DFT results

formula & space group & system & method & remark & result & experiment \\
\hline
MnN2Se2 & P-3m1 & +3% biaxial strain in the (0001) plane & PBEsol+DMFT & - & largest paramagnetic-state d-shell local moment at long times 3.433 Bohr magnetons; maximum instantaneous local moment of a d shell 3.639 Bohr magnetons & - \\
La9Fe2Sn3 & P-3m1 & - & r2SCAN meta-GGA & - & unit-cell parameter a 7.358 Å; lattice parameter c 9.044 Å; mass per unit volume 6.727 g/cm^3; mean nearest-neighbor separation 2.822 Å & - \\
rhombohedral RuCoNi2Si8 (ruthenium cobalt nickel silicide) & R-3m & - & MACE-MPA-0 (machine-learned potential) & - & formation enthalpy -0.39 eV/atom & - \\
tetragonal Li4WO5 (lithium tungsten oxide) & I4 & - & HSE06 hybrid DFT & doubtful: two programs disagree under PBEsol & calculated direct gap E_g,dir 5.034 eV & Li4WO5 (P-1): band gap 4.12 eV (powder, UV-Vis diffuse reflectance) \\